DFT results

We ran DD-r2SCANH on a neutral native Cl interstitial (Cl(i)) in Na2ScTlCl6 [#146] (40-atom supercell) and found that its calculated largest E_g near the Fermi energy is 3.196 eV, its calculated gap between the highest occupied and lowest unoccupied levels is 2.582 eV, its net μ_spin per cell is 1 μB and its largest on-site spin moment is 0.362 μB.

We ran BLYP on Ag substituting for Cd (AgCd) (site 2 of 3) in ordered Cd0.5Zn0.5Te [#5] (1 out of 9) and found that its calculated largest E_g near the Fermi energy is 0.710 eV and its calculated gap between the highest occupied and lowest unoccupied levels is 0.000 eV.

When WMoS3Se [#8] is calculated with rVV10, the calculated largest E_g near the Fermi energy is 0.797 eV and the calculated gap between the highest occupied and lowest unoccupied levels is 0.797 eV.

When Hg substituting for Ga (site 3 of 3) in InGa5Sb6 [P-4m2] (1 in 10) is calculated with HSE06 hybrid DFT, the calculated largest E_g near the Fermi energy is 0.298 eV and the calculated gap between the highest occupied and lowest unoccupied levels is 0.000 eV.

We ran HSE06 hybrid DFT on a neutral Na-on-Sn antisite (NaSn) (3-fold site) in KNaSn2Cl6 [#146] (30-atom supercell) and found that its calculated largest E_g near the Fermi energy is 2.518 eV and its calculated gap between the highest occupied and lowest unoccupied levels is 0.000 eV.

We ran mTASK on the neutral Pb vacancy (VPb) (site 2 of 2) in CsNaPb2Br6 [#146] (40-atom supercell) (remark: doubtful: the moment doesn't fit the electron count, so bands are partly filled on this k-mesh) and found that its calculated largest E_g near the Fermi energy is 3.991 eV and its calculated gap between the highest occupied and lowest unoccupied levels is 0.000 eV.

We ran MS1 on the neutral Se vacancy (VSe) in CsRbTeSe [#156] (36-atom supercell) and found that its calculated largest E_g near the Fermi energy is 1.095 eV and its calculated gap between the highest occupied and lowest unoccupied levels is 1.095 eV.

We ran HSE06 hybrid DFT on Te substituting for S (TeS) in Ba2Ag2S2Se [#2] (1 out of 10) and found that its calculated largest E_g near the Fermi energy is 1.952 eV and its calculated gap between the highest occupied and lowest unoccupied levels is 1.952 eV.

When Ba2ZnSi2SO6 [#1] (far configuration) is calculated with SG4, the calculated largest E_g near the Fermi energy is 3.645 eV and the calculated gap between the highest occupied and lowest unoccupied levels is 3.645 eV.

We ran HSE06 hybrid DFT on a neutral H interstitial defect (H(i)) in ordered ZnS0.8Te0.2 [#82] (30-atom supercell) (remark: doubtful) and found that its calculated largest E_g near the Fermi energy is 1.361 eV.

We ran vdW-DF2 on Cs2SnCl6 [#164] and found that its calculated largest E_g near the Fermi energy is 2.637 eV and its calculated gap between the highest occupied and lowest unoccupied levels is 2.637 eV. As measured, Cs2SnCl6 (Fm-3m) has an optical gap of 4.89 eV (powder, diffuse reflectance).

When vanadium substituting for Mo (site 1 of 2) in Gd2Mo3O12 [#113] (1 out of 6) is calculated with HSE06 hybrid DFT, the calculated largest E_g near the Fermi energy is 3.559 eV, the calculated gap between the highest occupied and lowest unoccupied levels is 0.914 eV, the net μ_spin per cell is 27 μB and the largest on-site spin moment is 6.844 μB.

When a neutral F vacancy in AgVF6 [R-3] (32-atom cell) is calculated with RS-DDH (remark: doubtful), the calculated largest E_g near the Fermi energy is 2.084 eV.

We ran HSE06 hybrid DFT on Li6S2Se [#12] and found that its calculated largest E_g near the Fermi energy is 4.069 eV and its calculated gap between the highest occupied and lowest unoccupied levels is 4.069 eV.

When GeAs2Te4 [#166] is calculated with HLE17, the calculated largest E_g near the Fermi energy is 0.469 eV and the calculated gap between the highest occupied and lowest unoccupied levels is 0.469 eV.

We ran HISS on Cd substituting for Mg in geikielite (MgTiO3) [R-3] (1 in 8) and found that its calculated largest E_g near the Fermi energy is 5.904 eV and its calculated gap between the highest occupied and lowest unoccupied levels is 5.904 eV. Measurements on undoped MgTiO3 (geikielite, R-3) find a band gap of 3.7 eV.

When a neutral Al-on-Ta antisite (AlTa) in LiTaCoAl [#216] (32-atom supercell) is calculated with mTASK, the calculated largest E_g near the Fermi energy is 1.137 eV and the calculated gap between the highest occupied and lowest unoccupied levels is 0.000 eV.

When Al substituting for Ga (AlGa) in Cu2Ga2Se3Te [#5] (1 out of 8) is calculated with r2SCAN meta-GGA, the calculated largest E_g near the Fermi energy is 0.647 eV and the calculated gap between the highest occupied and lowest unoccupied levels is 0.647 eV.

We ran HSE06 hybrid DFT on Ge substituting for As (GeAs) (site 4 of 6) in In3Ga2AlAs6 [#6] (1 out of 24) and found that its calculated largest E_g near the Fermi energy is 0.412 eV and its calculated gap between the highest occupied and lowest unoccupied levels is 0.000 eV.

We ran evGW0@PBEsol on As substituting for In (AsIn) in monoclinic In2Ge2O7 (1 out of 6) and found that its calculated largest E_g near the Fermi energy is 3.695 eV and its calculated gap between the highest occupied and lowest unoccupied levels is 3.695 eV. Experimentally, undoped In2Ge2O7 (C2/m) has a band gap of 4.43 eV.

When Bi substituting for S (BiS) in MgCd5STe5 [#156] (1 out of 4) is calculated with PBEsol+D3(BJ), the calculated largest E_g near the Fermi energy is 0.401 eV and the calculated gap between the highest occupied and lowest unoccupied levels is 0.000 eV.

When a neutral Os-on-Sb antisite (OsSb) in NbOsSb [#216] (24-atom supercell) is calculated with PBE0-1/3 (remark: doubtful: the moment doesn't fit the electron count, so bands are partly filled on this k-mesh), the calculated largest E_g near the Fermi energy is 0.236 eV, the calculated gap between the highest occupied and lowest unoccupied levels is 0.000 eV, the net μ_spin per cell is 1.25 μB and the largest on-site spin moment is 0.888 μB.

When a neutral Li interstitial in GeSi4C5 [C2] (40-atom cell) is calculated with GFN1-xTB (tight binding), the calculated largest E_g near the Fermi energy is 0.364 eV and the calculated gap between the highest occupied and lowest unoccupied levels is 0.000 eV.

When a neutral S-on-Pt antisite (SPt) (next to 6 S) in Sn2Pt2S5Se3 [#156] (36-atom supercell) is calculated with HSE06+D3, the calculated largest E_g near the Fermi energy is 0.912 eV and the calculated gap between the highest occupied and lowest unoccupied levels is 0.912 eV.